Computed values

Formula	Symmetry	Case	Method	Result	lab value
Co2NiGa	I-4m2	-	DFT (PBE)	calculated density 8.89 g/cm³; E_compound − E_competing phases 63 meV atom⁻¹; cohesive energy per atom 4.49 eV per atom; N(E_F) 1.00 per eV per atom	-
GdNi3	R-3m	-	DFT (r2SCAN)	average volume per atom 14.3 A^3/atom	volume = 14.70 Å³/atom (diffraction)
Ag2HgS2	C2/m	-	hybrid DFT (HSE06)	calculated band gap 1.78 eV	-
Sr5Cu2F12	C2/m	-	r2SCAN+rVV10	net spin moment 0.00 μB/atom	-
BaVIr5P2	P4/mmm	-	DFT (r2SCAN)	calculated density 13.12 g/cm³; cohesive energy per atom 6.26 eV per atom; N(E_F) 0.35 per eV per atom	-
Bi2ZnTiO6	P4mm	-	hybrid DFT (HSE06)	enthalpy of formation -1.78 eV per atom	-
RhGe3P3	Cm	-	hybrid DFT (HSE06)	calculated direct gap E_g^dir 1.47 eV	-
Mg2VH6	P42/mnm	-	DFT (r2SCAN)	average volume per atom 9.5 A^3/atom	-
LaRu2P2	I4/mmm	-	r2SCAN+rVV10	enthalpy of formation -1.15 eV per atom	-
CuS	C2/m	-	DFT (PBE)	enthalpy of formation -0.11 eV per atom	CuS (covellite, P63/mmc): formation enthalpy = -54.6 kJ/mol (298 K)
LaIrPtSi2	P4/nmm	-	DFT (r2SCAN)	shear modulus G 87 GPa; E-modulus 221 GPa	-
LiScSi	P-62m	-	DFT (r2SCAN)	K_0 72 GPa	-
Cs2LiLaBi2	Ibam	-	DFT (r2SCAN)	net spin moment 0.00 μB/atom	-
LaCuAl3	I4mm	-	DFT (r2SCAN)	net spin moment 0.00 μB/atom	-
Hf2ZrBeN	Cmcm	-	DFT (r2SCAN)	enthalpy of formation -0.91 eV per atom	-
Li3TaS4	I-42m	-	G₀W₀@r2SCAN	calculated direct–fundamental quasiparticle gap difference (G₀W₀, electron–hole interaction neglected) 0.19 eV	-
Yb2Ta3Ge4	P21/c	-	DFT (r2SCAN)	average volume per atom 18.4 A^3/atom	-
FeVO3	R-3	gap: HSE06, wavelength: 589, thickness: 500	r2SCAN+U	calculated Kane parameter E_p for the transition across the lowest direct bandgap 0.21 eV	-
HgBr4	I4/m	-	r2SCAN+D4	average volume per atom 30.8 A^3/atom	-
Y2NiAl4Si2	I4/mmm	-	DFT (r2SCAN)	enthalpy of formation -0.65 eV per atom	-
BaMgAg	Pnma	-	DFT (PBE)	K_0 25 GPa	-
CaFe2O4	R3m	-	DFT (r2SCAN)	calculated density 4.26 g/cm³; E_compound − E_competing phases 126 meV atom⁻¹; cohesive energy per atom 5.29 eV per atom	CaFe2O4 (Pnma): density = 4.68 g/cm³
TlAgP2S6	C2	-	r2SCAN+rVV10	net spin moment 0.00 μB/atom	-
Sr2NHF2	P3m1	-	hybrid DFT (HSE06)	calculated band gap 4.34 eV	-